[GGA-PBEsol] AgAu6Nb (space group C2/m, monoclinic): mean atomic volume = 16.9 Å³/atom
[MACE-MPA-0+D3(BJ) (machine-learned potential)] germanium disulphide (space group P42/nmc, tetragonal): mean atomic volume = 22.0 Å³/atom; vs experiment: GeS2 (I-42d): volume 22.88 Å³/atom (diffraction)
[HSE12s] Cu3Pt2 (space group R-3m, rhombohedral): mean atomic volume = 13.5 Å³/atom
[GGA-PBEsol] NiCs2TeO6 (space group P-3m1, trigonal): mean atomic volume = 18.1 Å³/atom